Simulation summary

Experiment gives GaFe2Ti (Fm-3m) a volume of 12.54 Å³/atom (diffraction). DFT-PBEsol gives Heusler GaFe2Ti an atomic volume of 11.9 Å³/atom.